* Rb2ZrSb2 (space group #72): DFT (r2SCAN) formation energy -0.67 eV/atom
* WPd12Sn3 (space group #123): DFT-LDA (remark: doubtful: it includes the strain energy of another functional's geometry) formation energy -0.40 eV/atom
* Y2FeAl4Ga2 (space group I4/mmm): DFT (r2SCAN) (remark: doubtful) formation energy -0.47 eV/atom
* Cs3RbAg2PAs (space group #6): DFT (PBEsol) formation energy -0.34 eV/atom
* Ti3Rh2Pt2 (space group #12): BLYP (remark: doubtful: it includes the strain energy of another functional's geometry) formation energy -0.82 eV/atom
* MgZn2O3 (space group #164): r2SCAN+D3(BJ) formation energy -2.05 eV/atom
* Ir4SbAs3S4 (space group #146): rSCAN (remark: doubtful: it includes the strain energy of another functional's geometry) formation energy -0.65 eV/atom
* YTeBr (space group Pmmn), sheet, 1 layer: MACE-MPA-0+D3(BJ) (machine-learned potential) formation energy -1.70 eV/atom
* Zr2TiPt2Ni (space group #11): MACE-MPA-0 (machine-learned potential) formation energy -0.80 eV/atom
* Y6In2C (space group #225): DFT (PBEsol) formation energy -0.48 eV/atom
* Ag3Cu4 (space group #139): DFT (PBEsol) formation energy 0.05 eV/atom
* RuSn2 (space group I4/mcm): DFT (PBEsol) formation energy -0.19 eV/atom
* CdHg2S3 (space group #36): MS1 (remark: doubtful: it includes the strain energy of another functional's geometry) formation energy -0.29 eV/atom
* Ru3Pd4 (space group #12): r2SCAN+SOC (remark: doubtful: it includes the strain energy of another functional's geometry) formation energy 0.15 eV/atom
* Pd4AuZn5 (space group P4/mmm): r2SCAN+rVV10+SOC (remark: doubtful: it includes the strain energy of another functional's geometry) formation energy -0.52 eV/atom
* BaTiO3 (space group C2/m): r2SCAN+D3(BJ)-ATM formation energy -3.32 eV/atom [experimental value: BaTiO3 (P4mm): formation enthalpy = -1659.8 kJ/mol (298 K)]
* CsMgBr3 (space group #194): DFT (PBEsol) formation energy -1.81 eV/atom
* pyrite-type SiN2: PET-OMat-S (machine-learned potential) formation energy -0.56 eV/atom
* HfZrAg (space group #123): hybrid DFT (HSE06) (remark: doubtful: it includes the strain energy of another functional's geometry) formation energy -0.11 eV/atom
* Cd4ZnS4Te (space group #119): DFT (r2SCAN) formation energy -0.76 eV/atom
* Mg3RhGa2 (space group #71): BEEF-vdW (remark: doubtful: it includes the strain energy of another functional's geometry) formation energy -0.32 eV/atom
* ScGa3Al3N7 (space group #8): DFT-LDA (remark: doubtful: it includes the strain energy of another functional's geometry) formation energy -1.52 eV/atom
* MgCuAgTiS4 (space group #82): PET-OMat-S+D3(BJ) (machine-learned potential) formation energy -0.91 eV/atom
* Mg4TeS3 (space group #38): DFT (PBEsol) formation energy -1.21 eV/atom
* LaCoBC (space group #129): DFT (PBEsol) formation energy -0.21 eV/atom
* chalcostibite CuSbS2: DFT (PBEsol) formation energy -0.29 eV/atom [experimental value: formation enthalpy = -126.9 kJ/mol (powder, 298 K, EMF with a Cu+ solid electrolyte)]
* NaGaCl4 (space group P212121): hybrid DFT (HSE06) (remark: doubtful: it includes the strain energy of another functional's geometry) formation energy -1.53 eV/atom
* TaIrO4 (space group #12): r2SCAN+D3(BJ)-ATM formation energy -1.97 eV/atom
* AgZn2Ga (space group #160): hybrid DFT (HSE06) formation energy -0.01 eV/atom
* Al5In3Sb4As4 (space group #8): PBEsol+D3(BJ) (remark: doubtful: it includes the strain energy of another functional's geometry) formation energy 0.03 eV/atom
* Ge3Se2O4 (space group #1): SevenNet-0 (machine-learned potential) formation energy -1.08 eV/atom
* Sr2PtCu3As4 (space group #115): rev-vdW-DF2 (remark: doubtful: it includes the strain energy of another functional's geometry) formation energy -0.54 eV/atom